Computed values

rVV10 predicts that CsCl-type cobalt monoaluminide (-1.5% biaxial strain parallel to (001)) has a N(E) within ~0.2 eV of EF of 0.440 states/eV per atom, a ⟨vF⟩ of 2.840 10⁵ m/s, a directionally averaged bare plasma frequency of 3.983 eV, a ħω_p,ab of 3.829 eV, an intraband plasma frequency ωp (E ∥ c) of 4.273 eV and a directionally averaged resistivity–mean free path product of 15.93 10⁻¹⁶ Ω m².
rSCAN predicts that cadmoselite (cadmium(II) selenide) (pressurized to 2 GPa) has a directionally averaged hole effective mass (harmonic mean) of 0.268 m0. In the lab, CdSe (P63mc) at ambient pressure shows a hole mass of 0.6 m_e.
PET-OMat-S (machine-learned potential) predicts that hexagonal lanthanum(III) chloride (space group P6_3/m) (-1.5% biaxial strain parallel to (0001)) has a cell volume per atom of 27 Å³ per atom.
r²SCAN+rVV10 predicts that rhombohedral MgZnO2 (space group R3m) (+1.5% (0001) biaxial strain, out-of-plane dimension fixed) has a calculated band gap Eg of 2.1 eV. When Mg0.5Zn0.5O (alloy) is measured, the band gap is 4.5 eV (film, metastable solid solution).
r²SCAN predicts that B2 PdCu (space group Pm-3m) (+2% uniaxial strain along [110]) has a calculated band gap Eg of 0.0 eV. In experiments on unstrained PdCu (Pm-3m), the band gap is 0 eV (metallic, no gap).
GGA-PBEsol gives cubic beryllium telluride (BeTe) (space group F-43m) (-1% [111] uniaxial strain) a directionally averaged hole effective mass (harmonic mean) of 0.276 m0, a G_VRH of 41.67 GPa, a Young's modulus E in the Hill approximation of 102.3 GPa, an E_strained − E_unstrained of 0.923 meV/atom and a uniaxial stress (+ tensile, − compressive) of -1.203 GPa.
GGA-PBE gives trigonal Pt2Si3 (space group P-3m1) a N(E) within ~0.2 eV of EF of 0.445 states/eV per atom.
r²SCAN predicts that A15 niobium stannide has a N(E) within ~0.2 eV of EF of 1.388 states/eV per atom.
GGA-PBE gives beta-trimagnesium diarsenide (space group P-3m1) a cell volume per atom of 22 Å³ per atom. Experimentally, Mg3As2 (Pn-3m) has a volume of 22.70 Å³/atom (diffraction).
GGA-PBE predicts that cubic Ni3CdN (space group Pm-3m) (+2% biaxial strain parallel to (001)) has a calculated band gap Eg of 0.0 eV.
GGA-PBE predicts that cubic Nb3Sb (space group Pm-3n) has a formation energy from the elements of -0.3 eV atom⁻¹.
GGA-PBEsol predicts that Ti2CGe MAX phase (space group P6_3/mmc) (-0.75% [0001] uniaxial strain) has a phonon-induced electrical resistivity parallel to the basal plane at 300 K of 14.94 μΩ·cm, a c-axis resistivity due to electron-phonon scattering at 300 K of 19.09 μΩ·cm, an electron-phonon coupling constant λ of 0.326 and an electron mean free path λ (300 K) of 8.706 nm. Measurements on unstrained Ti2CGe (211 MAX phase, P63/mmc) find a resistivity of 30 μΩ cm (300 K).
GGA-PBEsol gives trigonal HfZrCAs (space group P3m1) (remark: doubtful) an electron-phonon resistivity at 300 K of 98 μΩ·cm.
PET-MAD-S 1.6 (machine-learned potential) predicts that A-lanthanum(III) oxide (-3.6% [0001] uniaxial strain) has a directionally averaged lattice thermal conductivity κL at 300 K of 4.378 W/(m K), a phonon thermal conductivity perpendicular to the c-axis at 300 K of 4.286 W/(m K), a c-axis phonon thermal conductivity κph at T = 300 K of 4.562 W/(m K) and an isotopically pure lattice thermal conductivity κ_pure at 300 K, averaged over x, y and z of 4.380 W/(m K).
AM05 gives cubic K4H3I (space group Pm-3m) a cell volume per atom of 33 Å³ per atom.
HSE06@PBE gives Ca2PI (space group R-3m) (at 2 GPa) a calculated band gap Eg of 2.3 eV.